Within DFT-HSE06, antiperovskite Ca3SnO in Pm-3m is found to have an atomic volume of 22.5 Å³/atom. Experimentally, Ca3SnO (Pm-3m) has a volume of 22.59 Å³/atom (diffraction).

Within r²SCANh, defect chalcopyrite mercury gallium sulfide is found to have an atomic volume of 22.8 Å³/atom. Experimentally, HgGa2S4 (I-4) has a volume of 22.21 Å³/atom (diffraction).

CuSb3Zr2 in P21/m was studied in r²SCAN+rVV10, where its atomic volume equals 22.3 Å³/atom. In experiments on CuSb3Zr2 (P-4m2), the volume is 22.51 Å³/atom (diffraction).

2H-silver aluminum oxide was studied in DFT-HSE06, where its atomic volume equals 11.0 Å³/atom. In the lab, AgAlO2 (P63/mmc) shows a volume of 11.09 Å³/atom (diffraction).